DFT results

When RbBa2PCl2 (P-6m2, no. 187) is calculated with PET-OMAD-S (machine-learned potential), the volume is 34.5 Å³ per atom.
We ran HSE06@PBE on ordered Sn0.5Ge0.5Te (Cm, no. 8) and found that its theoretical smallest direct gap is 0.487 eV.
When the (001) surface of orthorhombic InS (Pnnm) (5.9 Å film) is calculated with HSE06@PBE, the electron affinity is 4.60 eV.
We ran r2SCAN meta-GGA on the (10-10) surface of TaMn2 (P63/mmc) (4.1 Å film) (remark: doubtful) and found that its work function is 4.38 eV.
We ran HSE06 hybrid DFT on an ultrathin sheet of WSSe (R3m, no. 160) (N = 2 layers) (remark: doubtful) and found that its electron affinity is 4.53 eV.
We ran r2SCAN meta-GGA on zincblende aluminium nitride and found that its highest zone-centre vibration of the computed cell is 728.4 cm⁻¹.
When an arsenic dopant on a beryllium site in BeCo (Pm-3m, no. 221) (1 in every 16 substituted) is calculated with r2SCAN meta-GGA, the substitution energy is -0.37 eV.
When the (010) facet of M'-yttrium orthotantalate (P2/c, no. 13) (thickness t = 5.4 Å) is calculated with DFT-LDA, the theoretical smallest direct gap is 4.554 eV. Measurements on bulk YTaO4 (C2/c) find a band gap of 5.0 eV (transmittance).
When the (001) surface of Pd (Fm-3m) (5.9 Å film) is calculated with PET-OMat-S (machine-learned potential), the surface energy is 1.49 J/m². Experimentally, Pd (fcc, Fm-3m) has a mean surface energy of 2.1 J/m².
We ran DFT (PBEsol) on cesium hexachloropalladate (Cs2PdCl6) (Fm-3m, no. 225) and found that its formation energy is -1.29 eV per atom.
We ran vdW-DF-cx on nickelous oxide (NiO) (Fm-3m, no. 225) (remark: not the ground state) and found that its density of states within about 0.2 eV of the Fermi level is 0.808 states/eV per atom, its mean Fermi velocity is 3.175 10⁵ m/s, its spin polarisation near the Fermi level is -12.48 % and its largest spin moment on one atom is 1.248 μB. When it is measured, the ordered moment is 1.9 μB (rhombohedrally distorted rocksalt, antiferromagnetic, for Ni, 7.7 K, neutron powder diffraction).
When an ultrathin sheet of indium tribromide (InBr3) (C2/m, no. 12) (1-layer) is calculated with LAK, the theoretical smallest direct gap is 3.943 eV.